Calculated properties

Q: What does DD-RSH-CAM give for α-Cl₂Mg?
A: The theoretical bandgap is 9.02 eV.
In the lab, it shows a band gap of 9.2 eV.

Q: What does HSE give for monoclinic AgBaP₇ [P2₁/m]?
A: The theoretical bandgap is 1.78 eV.

Q: What does DD-r2SCANH with spin-orbit coupling give for orthorhombic AcO₄RbTi [P2₁2₁2₁]?
A: The theoretical bandgap is 7.24 eV.

Q: What does HSE give for RaNiPdSi2 [Pbcm]?
A: The theoretical bandgap is 0.00 eV.

Task: estimate the DD-r2SCANH with spin-orbit coupling result for orthorhombic CsO₃Ta [Pbcm].
Answer: theoretical bandgap 7.61 eV

Q: What does r²SCAN give for monoclinic C₃Mo₂Tb₂ [C2/m] (remark: 4f levels left out)?
A: The theoretical bandgap is 0.00 eV.

Task: estimate the r²SCAN result for orthorhombic Cu₄Si₄Tm₃ [Immm] (remark: 4f levels left out).
Answer: theoretical bandgap 0.00 eV

Task: estimate the HSE result for tetragonal ClOSb [P4/nmm].
Answer: theoretical bandgap 2.70 eV

Task: estimate the r2SCAN+rVV10 result for orthorhombic Ba₂LiLuSi₂ [Pmc2₁].
Answer: theoretical bandgap 0.54 eV

Q: What does HSE give for AsIn?
A: The theoretical bandgap is 0.43 eV.
Measurements on it find a band gap of 0.41 eV (12 K, photoluminescence).

Q: What does HSE give for tetragonal Cd₂Cl₂Cs₃F₅ [I4/mmm]?
A: The theoretical bandgap is 5.06 eV.

Task: estimate the r²SCAN result for IrGe [Pnma].
Answer: theoretical bandgap 0.00 eV
When IrGe (Pnma) is measured, the band gap is 0 eV (a metal, no gap).

Task: estimate the vdW-DF-cx result for AuSe [Fmmm].
Answer: theoretical bandgap 0.00 eV
In the lab, AuSe (β, C2/m) shows a band gap of 0.7 eV (bulk).

Task: estimate the GW (G0W0 from r2SCAN) result for monoclinic AsLa₃S₃ [C2] (start: r²SCAN).
Answer: theoretical bandgap 1.48 eV

Task: estimate the r2SCAN+rVV10 result for CsPd4Sb4 [P2/m].
Answer: theoretical bandgap 0.00 eV

Task: estimate the r²SCAN result for post-aragonite BaCO₃.
Answer: theoretical bandgap 5.22 eV